Computed values

compound, space group, case, theory, volume [Å³ per atom], expt.
rhombohedral BiFeO3, R3c, at 2.5 GPa, PET-OMat-S (machine-learned potential), 12.6, "BiFeO3 (R3c) at ambient pressure: volume 12.40 Å³/atom (10 K, diffraction)"
Sc2GaAlO6, Cm, -, SevenNet-l3i5 (machine-learned potential), 11.4, -
aluminum arsenide AlAs, -, +1.5% biaxial strain in the (001) plane, PBEsol+D3, 22.9, unstrained AlAs (F-43m): volume 22.67 Å³/atom (diffraction)
MgAg3 intermetallic, P63/mmc, -, PBE+D3(BJ), 17.0, MgAg3 (Pm-3m): volume 17.34 Å³/atom (diffraction)
Ta4CN, P31m, +0.5% biaxial strain in the (0001) plane, SevenNet-0 (machine-learned potential), 13.9, -
Na2Re2AsP, P4mm, +1.5% biaxial strain in the (001) plane, PBE, 19.2, -
ScAg2 intermetallic, P6/mmm, at 3 GPa, SevenNet-0 (machine-learned potential), 19.1, -
Co2Ni2GeSi3, Pm, +1.5% biaxial strain in the (001) plane, SevenNet-0 (machine-learned potential), 12.4, -
MnNi2Al, Fm-3m, -, PBEsol, 11.6, -
W2GeSi3, Amm2, -, PBEsol, 13.7, -
copper aluminum antimonide Cu2AlSb, Pmn21, +1.5% uniaxial strain along [001], PET-OMat-S (machine-learned potential), 16.9, -
cadmium zinc oxide CdZnO2, P3m1, -, PBEsol, 14.0, -
Hg3Cd3STe5, Pmmm, at 3 GPa, SevenNet-l3i5 (machine-learned potential), 26.4, -
β-SnTe, -, -1% biaxial strain in the (001) plane, LDA, 29.9, unstrained SnTe (Fm-3m): volume 31.45 Å³/atom (diffraction)
Li2CdSnS4, I-42m, -, PBEsol, 22.2, "Li2CdSnS4 (Pmn21): volume 22.48 Å³/atom (296 K, diffraction)"
Mg3Cu3As4, P-43m, -, LDA, 19.3, -
Ge3Sn, P-4m2, -, vdW-DF, 29.2, -
lead cadmium sulfide PbCdS2, I4/mcm, at 4.5 GPa, PBE, 21.6, -
Zr2CoNiIn intermetallic, Cmmm, -1.5% biaxial strain in the (001) plane, PET-OMat-S (machine-learned potential), 17.0, -
HfZrN2, P-6m2, +1.5% biaxial strain in the (10-10) plane, PBEsol, 11.8, -
tin oxide SnO, Cmce, -, LDA, 16.8, SnO (P4/nmm): volume 17.46 Å³/atom (diffraction)
cobalt nickel silicide CoNi3Si8, Pm-3m, -0.5% biaxial strain in the (111) plane, GFN1-xTB (tight binding), 14.5, -
InBN2, Cmm2, -, optB88-vdW, 14.5, -
W2Mo5 intermetallic, C2/m, -1.5% uniaxial strain along [001], PBEsol, 15.4, -